compound; symmetry; system; experimental value; theory; remark; result
Ag1 Al1 O6 Ti2; #123; -; -; DFT-PBE; -; "a-axis lattice constant 3.860 Å; lattice parameter c 7.570 Å; theoretical density 4.808 g/cm3; mean NN distance 2.042 Å"
Bi1 Ga1 In2 Li4; #166; -; -; DFT-PBEsol; -; "a-axis lattice constant 4.724 Å; lattice parameter c 23.61 Å; theoretical density 5.854 g/cm3; mean NN distance 2.819 Å"
Gd10 Ni1 Sb5; #97; -; -; PBE+U; -; "a-axis lattice constant 12.06 Å; lattice parameter c 6.137 Å"
Al1 As1 Ga2 N2; #156; under uniaxial strain of +1.2% in the [11-20] direction; -; DFT-PBEsol; -; "a-axis lattice constant 3.357 Å; lattice parameter c 8.693 Å; theoretical density 5.239 g/cm3; mean NN distance 2.008 Å; shortest N–neighbor distance in the first coordination shell 1.902 Å; largest N–ligand distance in the first coordination shell 2.028 Å"
Pb4 S1 Se2 Te1; #8; ε_biax = +1.5% in the (100) plane; -; DFT-PBEsol; -; "a-axis lattice constant 14.17 Å; b lattice parameter 4.405 Å; lattice parameter c 7.617 Å; theoretical density 8.137 g/cm3; mean NN distance 3.035 Å; shortest Se–neighbor distance in the first coordination shell 3.053 Å"
F2 H1 P1; #19; pressure: 6 GPa; -; r2SCAN+D3(BJ); -; "a-axis lattice constant 3.910 Å; b lattice parameter 5.676 Å; lattice parameter c 7.026 Å; theoretical density 2.981 g/cm3; mean NN distance 1.501 Å; shortest H–neighbor distance in the first coordination shell 1.390 Å"
Cd4S3Se; R3m; +1% biaxial strain in the (0001) plane; -; DFT-PBE; -; "a-axis lattice constant 4.283 Å; lattice parameter c 82.52 Å; theoretical density 4.750 g/cm3; mean NN distance 2.586 Å; shortest S–neighbor distance in the first coordination shell 2.568 Å; largest S–ligand distance in the first coordination shell 2.597 Å"
Co4 Ge1 Si3; #4; -; -; DFT-PBEsol; -; "a-axis lattice constant 6.272 Å; b lattice parameter 4.442 Å; lattice parameter c 6.301 Å; theoretical density 7.428 g/cm3; mean NN distance 2.311 Å; β angle of the conventional unit cell 90.04 degrees"
O4 Si1 Ti1; #3; ε_biax = +1.5% in the (100) plane; -; DFT-PBEsol; -; "a-axis lattice constant 5.828 Å; b lattice parameter 5.412 Å; lattice parameter c 9.378 Å; theoretical density 2.357 g/cm3; mean NN distance 1.677 Å; shortest O–neighbor distance in the first coordination shell 1.625 Å"
N2 Sn1 Zn1; #160; pressure: 10 GPa; -; DFT-PBEsol; -; "a-axis lattice constant 3.320 Å; lattice parameter c 15.99 Å; theoretical density 6.922 g/cm3; mean NN distance 1.997 Å; average distance from the Sn site to its 4 nearest neighbors 2.057 Å"
C1 N3 Nb1 W3; #8; ε_biax = -1.5% in the (001) plane; -; DFT-PBE; -; "a-axis lattice constant 5.639 Å; b lattice parameter 5.735 Å; lattice parameter c 5.818 Å; theoretical density 14.09 g/cm3; mean NN distance 2.175 Å; shortest Nb–neighbor distance in the first coordination shell 2.179 Å"
Al2 Cu1 Ti1; #44; under uniaxial strain of +1.5% in the [010] direction; -; DFT-PBE; -; "a-axis lattice constant 2.733 Å; b lattice parameter 9.002 Å; lattice parameter c 4.944 Å; theoretical density 4.515 g/cm3; mean NN distance 2.666 Å; shortest Cu–neighbor distance in the first coordination shell 2.644 Å"
NaCl-type LaS; -; pressure: 0.5 GPa; "LaS (Fm-3m) at ambient pressure: density = 5.61 g/cm³ (x-ray); LaS (fcc, Fm-3m) at ambient pressure: a = 5.852 Å"; DFT-PBEsol; -; "a-axis lattice constant 5.793 Å; theoretical density 5.841 g/cm3; mean NN distance 2.897 Å; shortest La–neighbor distance in the first coordination shell 2.897 Å; largest La–ligand distance in the first coordination shell 2.897 Å; volume strain ε_V -0.549 %"
Ge1 Se1; -; 2D sheet; -; DFT-PBEsol; -; "a-axis lattice constant 3.945 Å; b lattice parameter 4.063 Å; mean NN distance 2.503 Å; height difference Δz between the highest and lowest atoms 2.642 Å"
Al1 In7 N8; #6; -; -; DFT (r2SCAN); -; "a-axis lattice constant 6.058 Å; b lattice parameter 3.487 Å; lattice parameter c 11.30 Å; theoretical density 6.559 g/cm3; mean NN distance 2.088 Å; β angle of the conventional unit cell 90.04 degrees"
Co12 Ga2 Ir1 Sn1; #123; -; -; DFT-PBE; -; "a-axis lattice constant 3.659 Å; lattice parameter c 14.28 Å"
O6 Si2 Sn1; #5; -; -; DFT-PBE; -; "a-axis lattice constant 9.363 Å; b lattice parameter 4.963 Å; lattice parameter c 5.766 Å; theoretical density 3.358 g/cm3; mean NN distance 1.669 Å; β angle of the conventional unit cell 90.73 degrees"
Ga5 Lu3 Ni1; #189; under uniaxial strain of -1% in the [0001] direction; -; DFT-PBE; -; "a-axis lattice constant 6.805 Å; lattice parameter c 4.134 Å; theoretical density 9.336 g/cm3; mean NN distance 2.679 Å; shortest Lu–neighbor distance in the first coordination shell 2.773 Å; largest Lu–ligand distance in the first coordination shell 3.573 Å"
InGaZnO4; R3m; +1% biaxial strain in the (0001) plane; InGaZnO4 (R-3m): density = 6.1 g/cm³ (single crystal, epitaxial film, X-ray reflectivity); DFT-PBE; -; "a-axis lattice constant 3.394 Å; lattice parameter c 25.90 Å; theoretical density 6.051 g/cm3; mean NN distance 2.016 Å; shortest In–neighbor distance in the first coordination shell 2.226 Å; largest In–ligand distance in the first coordination shell 2.232 Å"
Co1 Ge3 P3; #4; -; -; DFT-PBE; -; "a-axis lattice constant 6.117 Å; b lattice parameter 5.894 Å; lattice parameter c 13.18 Å; β angle of the conventional unit cell 90.20 degrees"
B4 Co1 Fe3; #6; under uniaxial strain of -2% in the [001] direction; -; DFT (r2SCAN); -; "a-axis lattice constant 4.003 Å; b lattice parameter 2.959 Å; lattice parameter c 5.331 Å; theoretical density 7.094 g/cm3; mean NN distance 1.956 Å; shortest Fe–neighbor distance in the first coordination shell 2.109 Å"
AuCuO4; Amm2; at 4 GPa; -; PBE+D3(BJ); doubtful; "a-axis lattice constant 4.404 Å; b lattice parameter 2.992 Å; mean NN distance 1.977 Å; shortest Au–neighbor distance in the first coordination shell 2.026 Å; largest Au–ligand distance in the first coordination shell 2.028 Å; volume strain ε_V -5.209 %"
O3 Pb1 Zr1; #38; ε_biax = -3% in the (001) plane; "O3 Pb1 Zr1 (Amm2): a = 4.134, b = 5.89, c = 5.897 Å (diffraction, on the paper's own axes); unstrained O3 Pb1 Zr1 (Pbam): density = 8.3 g/cm³"; DFT-PBE; -; "a-axis lattice constant 4.040 Å; b lattice parameter 5.748 Å; lattice parameter c 6.260 Å; theoretical density 7.912 g/cm3; mean NN distance 2.095 Å; shortest Zr–neighbor distance in the first coordination shell 2.010 Å"
Ni2 Pt1; #139; under uniaxial strain of -0.8% in the [110] direction; -; DFT-PBE; -; "a-axis lattice constant 2.673 Å; lattice parameter c 10.59 Å; theoretical density 13.72 g/cm3; mean NN distance 2.525 Å; shortest Ni–neighbor distance in the first coordination shell 2.469 Å; largest Ni–ligand distance in the first coordination shell 2.673 Å"